First-principles data

The (100) surface of CsCNS in Pnma (7.9 Å film) was studied in PBEsol, where its theoretical VBM–CBM gap equals 4.2 eV.

SnO2 in P6422 was studied in PBE0@PBE, where its theoretical VBM–CBM gap equals 4.4 eV. In the lab, SnO2 (tetragonal, P42/mnm) shows a band gap of 3.6 eV.

A sheet of vanadium oxymonochloride in Pmmn (1 layer) was studied in LDA+U, where its theoretical VBM–CBM gap equals 1.7 eV. Measurements on bulk VOCl (orthorhombic layered oxyhalide (FeOCl type), Pmmn) find a band gap of 2.0 eV (optical absorption).

Within revPBE, a (100) film of HfTiSi2 (about 7 Å thick (on the ordered crystal's own axes)) is found to have a theoretical VBM–CBM gap of 0.0 eV.

Within PBE, strontium titanium trioxide in R3m is found to have a theoretical VBM–CBM gap of 2.2 eV. In the lab, SrTiO3 (perovskite, Pm-3m) shows a band gap of 3.25 eV (indirect).

Within HSE06@PBE, Nowotny–Juza LiMgAs is found to have a theoretical VBM–CBM gap of 2.0 eV.

Within GLLB-SC, pyrite-type zinc disulfide is found to have a theoretical VBM–CBM gap of 2.4 eV. Experiment gives it a band gap of 2.7 eV.

Within MS2, SnSiO4 in Cmmm is found to have a theoretical VBM–CBM gap of 2.7 eV.

The (11-20) surface of GaAlSb2 in R3m (8.8 Å film) was studied in LDA, where its theoretical VBM–CBM gap equals 0.7 eV.

A sheet of alpha-dibismuth tritelluride (2 layers) was studied in r2SCAN+D4, where its theoretical VBM–CBM gap equals 0.9 eV. In experiments on Bi2Te3 (rhombohedral tetradymite, R-3m), the band gap is 0.14 eV (film, 10 layers, 300 K, ARPES).

Cd2SeS in P-4m2 was studied in PBE+D3, where its theoretical VBM–CBM gap equals 0.8 eV.

Within WC, MgCd2Te3 in P3m1 is found to have a theoretical VBM–CBM gap of 0.9 eV.

The (0001) surface of In2S3 in R-3c (8.9 Å film) was studied in PBE0@PBE, where its theoretical VBM–CBM gap equals 3.4 eV. Experimentally, bulk In2S3 (I41/amd) has a band gap of 2.12 eV (powder, optical characterisation).

Within PBEsol, the (010) surface of Ca2AgGe in Amm2 (7.7 Å film) is found to have a theoretical VBM–CBM gap of 0.0 eV.

MnNi2Al in Fm-3m was studied in PBEsol, where its theoretical VBM–CBM gap equals 0.0 eV.

Within HSE06, KNaGa2Te4 in I422 is found to have a theoretical VBM–CBM gap of 1.1 eV.

Within WC, a (100) slab of FeCoNi in I4mm (4.9 Å film) is found to have a theoretical VBM–CBM gap of 0.0 eV.

Within PBEsol, La2Ru6SiGe3 in P-6m2 is found to have a theoretical VBM–CBM gap of 0.0 eV.

Within r2SCAN, Ba3SrZr2Sn2O12 in I4mm is found to have a theoretical VBM–CBM gap of 3.1 eV.

A sheet of AlBN2 was studied in HSE06@PBE, where its theoretical VBM–CBM gap equals 4.6 eV.

A (001) film of elemental iron (about 8 Å thick) was studied in LDA (remark: doubtful), where its theoretical VBM–CBM gap equals 0.0 eV.

Within r2SCANh, La2WO6 in I-42m is found to have a theoretical VBM–CBM gap of 5.2 eV.

TiBiRu2O6 in R3 was studied in PBE, where its theoretical VBM–CBM gap equals 0.0 eV.

Within HSE06@PBE, a (010) slab of MgCdHgTe3 in Imm2 (4.6 Å film) is found to have a theoretical VBM–CBM gap of 2.4 eV.